Calculated properties

At the HSE03 level, gallium aluminum nitride (GaAl5N6) (P31m) shows a calculated largest eigenvalue gap in the neighborhood of the Fermi level of 4.942 eV and a calculated energy gap between occupied and unoccupied states of 4.942 eV.

At the PET-OMAD-S (machine-learned potential) level, the (010) face of hafnium titanium nitride (HfTiN) (Cmmm) (t_film = 15.1 Å) shows a surface formation energy of 2.42 J/m².

Experimentally, AgBiS2 (cubic distorted rocksalt, Fm-3m) has an optical gap of 0.9 eV (bulk). At the r2SCAN+rVV10 level, AgBiS2 (silver bismuth sulphide) (R-3m) shows a calculated largest eigenvalue gap in the neighborhood of the Fermi level of 0.678 eV and a calculated energy gap between occupied and unoccupied states of 0.678 eV.

At the r2SCAN meta-GGA level, Ga substituting for Si (site 5 of 5) in Si5C3Ge2 (Cm) (6.67% Ga) shows a unit cell dimension a of 11.66 angstrom, a b-axis length of 3.224 angstrom, a c-axis length of 8.477 angstrom and a change in cell volume per atom of -0.545 %.

In experiments on SnF2 (P212121), the volume is 18.11 Å³/atom (diffraction). At the DFT (PBEsol) level, tetragonal tin difluoride shows an average volume per atom of 17.4 Å³ per atom.

At the DFT (PBEsol) level, aluminum indium phosphide (Al5InP6) (Cm) shows an E_form of -0.52 eV/atom.

In the lab, GaAs (F-43m) shows an ionisation energy of 5.56 eV. According to r2SCAN meta-GGA, the (10-10) face of WZ gallium monoarsenide (t_film = 6.9 Å) has an ionization potential of 5.21 eV.

According to HSE06@PBE, ZnMg2SSe2 (I-4m2) has a calculated largest eigenvalue gap in the neighborhood of the Fermi level of 3.110 eV and a calculated energy gap between occupied and unoccupied states of 3.110 eV.

According to DFT (PBE), the (100) surface of AuPb2Sn2 (Aea2) (13.9 Å film) has a surface formation energy of 0.39 J/m².

According to DFT (PBE), NbTaYLaO8 (P2) has a volumetric mass density of 6.561 g/cm³, a mean nearest-neighbor separation of 1.999 angstrom, a unit cell dimension a of 5.235 angstrom, a b-axis length of 5.640 angstrom, a c-axis length of 5.432 angstrom and a lattice angle β of the conventional cell of 96.44 degrees.

At the DFT (PBEsol) level, MnFe3 (P4/mmm) (under +1% of biaxial strain in the (001) plane) (remark: doubtful) shows a density of states within about 0.4 eV of the Fermi energy of 1.587 states/eV per atom.

According to DFT (PBEsol), neutral Cu in an interstitial position in rubidium sodium magnesium fluoride (Rb3NaMg4F12) (Im-3m) (pure-element reservoirs, 40-atom supercell) (remark: doubtful: it includes the strain energy of another functional's geometry) has a formation enthalpy of 4.72 eV.